DFT results

| Formula | Space group | Method | Atomic volume [Å³ per atom] | expt. |
|---|---|---|---|---|
| Ga$_2$AlN$_3$ | Imm2, orthorhombic | HSE | 11 | - |
| D019 Ni$_3$In | - | GGA-PBEsol | 12 | - |
| zirconium pyrophosphate | Pnnm, orthorhombic | r2SCAN+rVV10 | 16 | ZrP2O7 (Pbca): volume = 14.01 Å³/atom (diffraction) |
| Cs3SrCu4(SO4)8 | P1 | r2SCAN+U | 14 | - |
| ScFe$_4$P$_2$ | P4$_2$/mnm, tetragonal | r²SCAN | 13 | - |
| PrCdAsO | P4/nmm, tetragonal | HSE06+D3 | 19 | - |
| La$_2$CdO$_4$ | Fd-3m, cubic | HSE | 18 | - |
| Tm4Pt3 | R-3 | r²SCAN | 22 | - |
| rhombohedral aluminum carbide | R-3m, rhombohedral | r2SCAN+rVV10 | 11 | volume = 11.42 Å³/atom (diffraction) |
| K$_2$Cd$_2$O$_3$ | P2$_1$/c, monoclinic | r²SCAN | 18 | volume = 18.24 Å³/atom (diffraction) |
| Zr2SeS2 | C2/m | r²SCAN | 22 | - |
| Mg$_{15}$Zn$_8$GeSe$_{16}$S$_8$ | P1, triclinic | r2SCANh | 24 | - |